Q: What does B3LYP give for Cu₂MgSe₄Si (space group Pmn2₁)?
A: The calculated bandgap is 2.47 eV.

In experiments on unstrained V2O3 (C2/c), the band gap is 0.6 eV (at an unstated temperature).
Task: estimate the HSE06 result for corundum V2O3 (space group R-3c) (-2% biaxial strain in the (10-10) plane) (remark: doubtful).
Answer: calculated bandgap 1.14 eV

Task: estimate the PET-MAD-S 1.6+D3(BJ) (machine-learned potential) result for AlGa₂N₄Y (space group I-4).
Answer: VRH shear modulus G 68.18 GPa, VRH Young's modulus 180.5 GPa, second-order elastic constant C11 243.9 GPa, second-order elastic constant C12 133.8 GPa, second-order elastic constant C13 149.5 GPa and second-order elastic constant C33 190.5 GPa

Q: What does LDA give for indium(II) telluride (InTe) (space group R3m) (-4.5% equibiaxial strain in (0001))?
A: The total energy per atom referenced to zero strain is 31.97 meV atom⁻¹ and the direction-averaged in-plane stress σip (positive for tension) is -3.553 GPa.

Q: What does r2SCAN give for S₄Te₂Zr₃ (space group P-3m1) (-0.5% equibiaxial strain in (0001))?
A: The electronic DOS in a window of about ±0.2 eV centered on the Fermi energy is 0.217 states/eV per atom.

Q: What does PBEsol give for C₄Hf₂LuSc₃ (space group C2)?
A: The formation enthalpy is -0.59 eV per atom.

Q: What does r2SCAN give for AsCa₂NaRbSb (space group P4mm)?
A: The formation enthalpy is -0.94 eV per atom.

Q: What does HSEsol give for CaF₆Re (space group R-3) (+2% equibiaxial strain in (11-20))?
A: The calculated bandgap is 3.84 eV.

Task: estimate the PBEsol result for O₄SnZr (space group I4₁/amd).
Answer: volume per atom 13.1 Å^3/atom

Task: estimate the PBEsol result for coesite (SiO2) (space group C2/c) (+1% biaxial strain in the (010) plane, other dimensions held).
Answer: total energy per atom referenced to zero strain 1.788 meV atom⁻¹ and direction-averaged in-plane stress σip (positive for tension) 2.471 GPa

As measured, CdSnF6 (R-3) has a volume of 15.06 Å³/atom (diffraction).
Q: What does PBEsol+D3(BJ) give for CdSnF6 (space group P312)?
A: The volume per atom is 14.2 Å^3/atom.

Task: estimate the r2SCAN result for As₂LuTa (space group P6₃/mmc).
Answer: crystallographic density Dx 10.60 g/cm^3, avg. NN distance rNN 2.678 Å, cell length a 3.727 Å, lattice constant c 13.17 Å and average distance from the As site to its 6 nearest neighbors 2.711 Å

Task: estimate the LDA result for antifluorite dipotassium telluride.
Answer: calculated minimum vertical band gap 2.281 eV

Q: What does PBEsol give for dizirconium carbide (Zr₂C) (space group P-3m1) (using the Ta₂C cell parameters)?
A: The electronic DOS in a window of about ±0.2 eV centered on the Fermi energy is 0.718 states/eV per atom, the average vF is 3.532 10⁵ m/s, the intraband plasma frequency ωp (isotropic average) is 4.602 eV, the ħω_p,ab is 4.677 eV, the free-carrier plasma energy in the c direction is 4.450 eV and the ρ0λ averaged over transport directions is 9.313 10⁻¹⁶ Ω m².

Q: What does AM05 give for Br₂Cl₂GeNa₂ (space group Cmmm) (ε_[010] = +3%, uniaxial) (remark: doubtful)?
A: The direction-averaged optical dielectric constant is 3.457 and the zero-frequency electronic refractive index (directional average) is 1.859.

Task: estimate the optB86b-vdW result for Al₂B₆Mg (space group P6/mmm).
Answer: electronic DOS in a window of about ±0.2 eV centered on the Fermi energy 0.092 states/eV per atom

Q: What does PBEsol give for Na3As-type trisodium phosphide?
A: The second-order elastic constant C33 is 61.86 GPa, the second-order elastic constant C44 is 11.25 GPa, the Poisson's ratio from the Hill-averaged bulk and shear moduli is 0.253, the longitudinal wave speed cL in a polycrystal is 5.081 km s⁻¹, the S-wave velocity of the polycrystalline material is 2.920 km s⁻¹ and the elastic Debye temperature θD is 339.1 K.

Task: estimate the AM05 result for As₂Rh₂Sr (space group I4/mmm) (uniaxial ε_[001] = +3.6%, ε⊥ = 0).
Answer: electronic DOS in a window of about ±0.2 eV centered on the Fermi energy 0.597 states/eV per atom, total energy per atom referenced to zero strain 6.248 meV atom⁻¹ and stress along the uniaxial loading direction (positive for tension) 2.905 GPa

Task: estimate the r2SCAN result for FeMn3B2 (space group Fmm2) (+2% biaxial strain in the (001) plane, other dimensions held).
Answer: lowest optical phonon frequency at Γ (imaginary shown as negative) 234.7 cm⁻¹

Task: estimate the r2SCAN result for CaSbSn₂ (space group P4/mmm) (-1.5% equibiaxial strain in (001)) (remark: doubtful).
Answer: average vF 7.717 10⁵ m/s and total energy per atom referenced to zero strain 3.829 meV atom⁻¹

Q: What does r2SCAN give for CInNi₃ (space group Pm-3m)?
A: The cell length a is 3.837 Å, the crystallographic density Dx is 8.902 g/cm^3 and the avg. NN distance rNN is 2.078 Å.

Experimentally, NaBF4 (Cmcm) has a = 6.842, b = 6.272, c = 6.795 Å (293 K, synchrotron powder XRD, on the paper's own axes). Experimentally, NaBF4 (orthorhombic, Cmcm) at ambient pressure has a density of 2.47 g/cm³ (293 K).
Task: estimate the HSE06 result for ferruccite (sodium borofluoride) (under 1.5 GPa pressure).
Answer: cell length a 6.755 Å, cell parameter along the b axis 6.118 Å, lattice constant c 6.760 Å, crystallographic density Dx 2.610 g/cm^3, avg. NN distance rNN 1.543 Å and minimum first-shell distance around F 1.394 Å

Q: What does PBEsol give for BeSe₂Te₂Zn₃ (space group Pmm2)?
A: The total (electronic + ionic) dielectric constant is 10.5.

Task: estimate the PBEsol result for CoSnTa (space group F-43m) (using the VCoSn cell parameters).
Answer: magnetization M 0.00 μ_B/atom